Simulation summary

Compound  Symmetry  Case  Functional  Theoretical widest gap near the Fermi level [eV]  Theoretical gap between filled and empty levels [eV]  experimental value
SiGe  R3m  -  DFT-PBE  0.583  0.583  Si0.5Ge0.5 (alloy, amorphous): optical gap = 1.45 eV (film, hydrogenated a-Si,Ge:H, about 50 at.% Ge, glow discharge, Tauc plot)
TlCl  Cmcm  tellurium-for-chlorine substitution, on 1 of 12 sublattice sites  DFT (LDA)  1.615  0.000  undoped TlCl (Pm-3m): band gap = 3.2 eV (single crystal, luminescence excitation spectra)
InGa4N5  I-4  neutral interstitial helium, supercell of 30 atoms  HSE06@PBE  2.397  2.397  InGa4N5 (alloy, P63mc): band gap = 2.58 eV (film, 51 nm, band-edge photoluminescence peak)
calcite-type GaBO3  R-3c  silicon-for-gallium substitution, on 1 of 8 sublattice sites  DFT-PBEsol  3.973  0.000  -